{"compound": "spinel CuRh2S4", "method": "r2SCAN+rVV10", "vL [km s⁻¹]": 5.54, "transverse sound speed cT [km s⁻¹]": 2.52, "Debye temperature [K]": 331}
{"compound": "cubic AlP", "experiment": "Debye temperature 687 K (300 K)", "method": "BLYP", "vL [km s⁻¹]": 7.95, "transverse sound speed cT [km s⁻¹]": 4.72, "Debye temperature [K]": 555}
{"compound": "fluorite-type LuH2", "space_group": "Fm-3m", "experiment": "Debye temperature 361 K", "method": "revPBE", "vL [km s⁻¹]": 4.24, "transverse sound speed cT [km s⁻¹]": 2.52, "Debye temperature [K]": 373}
{"compound": "rock-salt VN", "space_group": "Fm-3m", "experiment": "Debye temperature 527 K (NaCl type, 298 K, diffraction, X-ray Debye-Waller factors)", "method": "PBE+U", "vL [km s⁻¹]": 8.48, "transverse sound speed cT [km s⁻¹]": 4.99, "Debye temperature [K]": 767}
{"compound": "ZrSiS", "space_group": "No. 129", "method": "BEEF-vdW", "vL [km s⁻¹]": 6.99, "transverse sound speed cT [km s⁻¹]": 4.22, "Debye temperature [K]": 533}
{"compound": "Co2Al5", "space_group": "No. 194", "experiment": "Debye temperature 601 K (single crystal, calorimetric, relaxation calorimetry)", "method": "MS2", "vL [km s⁻¹]": 7.56, "transverse sound speed cT [km s⁻¹]": 4.46, "Debye temperature [K]": 617}
{"compound": "Ta", "space_group": "No. 229", "experiment": "longitudinal speed of sound 4.113 km/s (298 K, quasi-isotropic), transverse speed of sound 2.07 km/s (ultrasonic), Debye temperature 231 K (calorimetric, low-temperature limit, normal state)", "method": "r2SCAN+D4", "vL [km s⁻¹]": 4.20, "transverse sound speed cT [km s⁻¹]": 2.01, "Debye temperature [K]": 256}
{"compound": "AlB2-type MgB2", "experiment": "Debye temperature 750 K (calorimetric, from zero-field background analysis, specific heat)", "method": "BLYP", "vL [km s⁻¹]": 10.5, "transverse sound speed cT [km s⁻¹]": 6.46, "Debye temperature [K]": 958}
{"compound": "CsSCN", "space_group": "No. 62", "experiment": "Debye temperature 132 K (from elastic constants, from room-temperature ultrasonic elastic constants)", "method": "MS2", "vL [km s⁻¹]": 2.46, "transverse sound speed cT [km s⁻¹]": 1.20, "Debye temperature [K]": 128}
{"compound": "pyrite-type CoSe2", "experiment": "Debye temperature 345 K (calorimetric, low-temperature specific heat)", "method": "DFT (PBE)", "vL [km s⁻¹]": 5.08, "transverse sound speed cT [km s⁻¹]": 2.99, "Debye temperature [K]": 386}
{"compound": "Laves phase CsBi2", "space_group": "No. 227", "experiment": "Debye temperature 123 K (single crystal, calorimetric, low-temperature specific heat)", "method": "DFT (PBE)", "vL [km s⁻¹]": 2.28, "transverse sound speed cT [km s⁻¹]": 1.15, "Debye temperature [K]": 112}
{"compound": "rock-salt YS", "space_group": "Fm-3m", "experiment": "longitudinal speed of sound 5794 m/s (NaCl type, polycrystal), Debye temperature 387 K (NaCl structure, from elastic constants)", "method": "DFT (r2SCAN)", "vL [km s⁻¹]": 5.87, "Debye temperature [K]": 362}
{"compound": "beta-PbF2", "experiment": "longitudinal speed of sound 3.407 km/s (fluorite, single crystal, 298 K, Hill average of single-crystal constants, resonance), transverse speed of sound 1.717 km/s (fluorite, single crystal, 300 K, Hill average of single-crystal constants, ultrasonic pulse), Debye temperature 218 K (β)", "method": "DFT (PBEsol)", "vL [km s⁻¹]": 3.70, "transverse sound speed cT [km s⁻¹]": 1.74, "Debye temperature [K]": 226}
{"compound": "CeNi2Al3", "space_group": "P6/mmm", "method": "BEEF-vdW", "vL [km s⁻¹]": 5.97, "transverse sound speed cT [km s⁻¹]": 3.53, "Debye temperature [K]": 458}
{"compound": "L12 Cu3Au", "space_group": "No. 221", "experiment": "Debye temperature 284 K", "method": "MS2", "vL [km s⁻¹]": 4.43, "transverse sound speed cT [km s⁻¹]": 2.15, "Debye temperature [K]": 304}
{"compound": "L10 PtHg", "experiment": "PtHg (tetragonal, P4/mmm): Debye temperature 206 K (from recoil-free fraction, in two-phase PtHg/Hg2Pt sample, 199Hg Mössbauer spectroscopy)", "method": "r2SCAN+D3", "vL [km s⁻¹]": 3.47, "transverse sound speed cT [km s⁻¹]": 1.46, "Debye temperature [K]": 189}
{"compound": "AuBe5-type ZrNi5", "experiment": "Debye temperature 485 K (AuBe5 type)", "method": "BEEF-vdW", "vL [km s⁻¹]": 5.79, "transverse sound speed cT [km s⁻¹]": 3.14, "Debye temperature [K]": 446}
{"compound": "alpha-La2S3", "experiment": "Debye temperature 317 K (α)", "method": "PBE+D3", "vL [km s⁻¹]": 4.93, "transverse sound speed cT [km s⁻¹]": 2.68, "Debye temperature [K]": 307}
{"compound": "rhombohedral Bi", "space_group": "R-3m", "experiment": "longitudinal speed of sound 2200 m/s (polycrystal), transverse speed of sound 1.1 km/s (293 K, isotropic solid), Debye temperature 119 K (0 K)", "method": "vdW-DF3-opt2", "vL [km s⁻¹]": 2.41, "transverse sound speed cT [km s⁻¹]": 1.29, "Debye temperature [K]": 125}
{"compound": "SmPd2Al3", "space_group": "No. 191", "method": "r2SCAN+rVV10", "vL [km s⁻¹]": 5.56, "transverse sound speed cT [km s⁻¹]": 3.13, "Debye temperature [K]": 397}
{"compound": "rocksalt EuTe", "space_group": "No. 225", "experiment": "Debye temperature 189 K (NaCl type, from elastic constants)", "method": "DFT (PBE)", "vL [km s⁻¹]": 3.12, "transverse sound speed cT [km s⁻¹]": 1.87, "Debye temperature [K]": 184}
{"compound": "rock-salt RbBr", "space_group": "Fm-3m", "experiment": "longitudinal speed of sound 2.591 km/s (isotropic speed), transverse speed of sound 1.382 km/s (NaCl structure, polycrystal, derived from elastic constants and density, VRH average), Debye temperature 131 K (calorimetric, low-temperature limit)", "method": "revTPSS", "vL [km s⁻¹]": 2.50, "transverse sound speed cT [km s⁻¹]": 1.40, "Debye temperature [K]": 129}
{"compound": "Co3Sn2S2", "space_group": "No. 166", "method": "r2SCAN+rVV10", "vL [km s⁻¹]": 5.28, "transverse sound speed cT [km s⁻¹]": 2.99, "Debye temperature [K]": 398}
{"compound": "TmNi2B2C", "space_group": "No. 139", "experiment": "TmNi2B2C (phase not stated): Debye temperature 320 K (1.5 to 400 K, calorimetric, specific heat)", "method": "revPBE+D3", "vL [km s⁻¹]": 6.00, "transverse sound speed cT [km s⁻¹]": 3.06, "Debye temperature [K]": 461}